First-principles data

| Crystal | Space group | Theory | Remark | Result | observed |
|---|---|---|---|---|---|
| double perovskite Cs₂NaFeCl₆ | - | r2SCANh | - | lattice constant a 10.357 Å | a = 10.278 Å (30 K, neutron powder diffraction) |
| KBO₂ | #167 | HSEsol | - | lattice constant a 12.658 Å; lattice constant c 7.241 Å | a = 12.76, c = 7.34 Å (X-ray diffraction) |
| BiCdO2Cl | P21/m | DFT-r2SCAN | - | lattice constant a 6.122 Å; lattice constant b 4.153 Å; lattice constant c 7.612 Å; cell angle β 100.81 degrees | a = 7.588, b = 4.14, c = 6.059 Å (293 K, powder X-ray diffraction, on the paper's own axes) |
| GaSb-I | - | r2SCAN+D3 | - | lattice constant a 6.100 Å | a = 6.096 Å (zincblende, 298 K) |
| Cs₂CdGe₃Se₈ | #19 | B3LYP | it relaxed far from the starting structure | lattice constant a 8.030 Å; lattice constant b 14.482 Å; lattice constant c 18.465 Å | a = 7.705, b = 12.682, c = 17.821 Å (293 K, diffraction, on the paper's own axes) |
| B33 ZrNi | - | r2SCAN+D3 | - | lattice constant a 3.245 Å; lattice constant b 9.965 Å; lattice constant c 4.029 Å | a = 3.268, c = 4.101 Å (on the paper's own axes) |
| tetragonal CsPb₂Br₅ | - | r2SCAN0 | - | lattice constant a 8.512 Å; lattice constant c 15.558 Å | a = 8.48, c = 15.25 Å (body-centered tetragonal, 300 K) |
| FeGe₂ | #140 | DFT-r2SCAN | - | lattice constant a 5.919 Å; lattice constant c 4.925 Å | a = 5.9, c = 4.94 Å (tetragonal) |
| InF₃ | #167 | r2SCAN+D4 | - | lattice constant a 5.210 Å; lattice constant c 14.665 Å | a = 5.419, c = 14.43 Å (VF3 type) |
| TlGaTe2 | I4/mcm | MS2 | - | lattice constant a 8.406 Å; lattice constant c 6.808 Å | a = 8.429, c = 6.865 Å (diffraction) |
| Pb₂VO₂(SeO₃)₂Cl | #4 | optB86b-vdW | - | lattice constant a 8.330 Å; lattice constant b 5.314 Å; lattice constant c 10.666 Å; cell angle β 111.41 degrees | a = 8.333, b = 5.317, c = 10.71 Å (single crystal, 293 K, single-crystal X-ray diffraction, on the paper's own axes) |
| D022 VNi₃ | - | DFT-r2SCAN | - | lattice constant a 3.488 Å; lattice constant c 7.129 Å | a = 3.542, c = 7.173 Å (D022) |
| CsYZnSe₃ | #63 | DFT-PBEsol | - | lattice constant a 4.101 Å; lattice constant b 15.766 Å; lattice constant c 10.816 Å | a = 4.141, b = 15.815, c = 10.928 Å (153 K, diffraction, on the paper's own axes) |
| LiOH | P4/nmm | HSEsol | - | lattice constant a 3.487 Å; lattice constant c 4.331 Å | a = 3.557, c = 4.349 Å (tetragonal) |
| α-Ca | - | PBE+D3 | - | lattice constant a 5.435 Å | a = 5.582 Å (fcc) |
| FeSi-type RuGe | - | vdW-DF2 | - | lattice constant a 5.070 Å | a = 4.846 Å (FeSi type, x-ray diffraction) |
| A15 Nb₃Pb | - | SCAN | - | lattice constant a 5.336 Å | a = 5.27 Å (Cr3Si type) |
| EuIn₂As₂ | #194 | r2SCAN+D3 | - | lattice constant a 4.214 Å; lattice constant c 17.763 Å | a = 4.207, c = 17.889 Å (single crystal, single-crystal X-ray diffraction) |
| Na₆Si₃OS₈ | #14 | DFT-PBEsol | - | lattice constant a 6.781 Å; lattice constant b 14.343 Å; lattice constant c 17.435 Å; cell angle β 112.38 degrees | - |
| CsCl-type IrAl | - | DFT-PBE | - | lattice constant a 3.016 Å | a = 2.988 Å (B2, Ir-rich, nominal 49 at.% Al, ingot alloy, XRD) |
| ReSi | #198 | DFT-r2SCAN | - | lattice constant a 4.768 Å | a = 4.774 Å (FeSi type) |
| CrB-type ScSi | - | optB88-vdW | - | lattice constant a 3.991 Å; lattice constant b 9.890 Å; lattice constant c 3.669 Å | a = 3.988, b = 9.882, c = 3.659 Å (powder, experimental cell quoted from ICSD 42946, on the paper's own axes) |
| MoPt2-type VPt₂ | - | DFT (LDA) | - | lattice constant a 2.688 Å; lattice constant b 3.759 Å; lattice constant c 8.244 Å | a = 2.73, b = 3.8, c = 8.323 Å (diffraction, on the paper's own axes) |
| NbFeSb | F-43m | HSEsol | - | lattice constant a 5.838 Å | a = 5.956 Å (300 K, powder XRD) |
| chalcopyrite CdSiP₂ | - | RPBE | - | lattice constant a 5.784 Å; lattice constant c 10.640 Å | a = 5.678 Å |
| GdAgGe | #189 | DFT-HSE06 | - | lattice constant a 7.201 Å; lattice constant c 4.264 Å | a = 7.154, c = 4.237 Å (single crystal, single-crystal X-ray diffraction) |
| witherite (BaCO₃) | #62 | r2SCAN+D3 | - | lattice constant a 6.335 Å; lattice constant b 5.323 Å; lattice constant c 8.925 Å | a = 6.428, b = 5.316, c = 8.892 Å (diffraction, on the paper's own axes) |
| spinel CdSc₂S₄ | - | revTPSS | - | lattice constant a 10.783 Å | a = 10.733 Å (spinel) |
| LuCo₃ | #166 | LAK | - | lattice constant a 5.130 Å; lattice constant c 24.033 Å | a = 4.955, c = 24.101 Å (PuNi3 type, X-ray diffraction) |
| Ag2CrO4 | Pnma | vdW-DF3-opt2 | - | lattice constant a 9.972 Å; lattice constant b 6.919 Å; lattice constant c 5.551 Å | a = 10.065, b = 7.013, c = 5.538 Å (powder X-ray diffraction, on the paper's own axes) |
| Cu6Sn5 | C2/c | DFT (LDA) | - | lattice constant a 10.795 Å; lattice constant b 7.157 Å; lattice constant c 9.673 Å; cell angle β 98.61 degrees | a = 11.022, b = 7.282, c = 9.827 Å (on the paper's own axes) |
| CsCl-type TiOs | - | HSE06+D3 | - | lattice constant a 3.033 Å | a = 3.077 Å (B2) |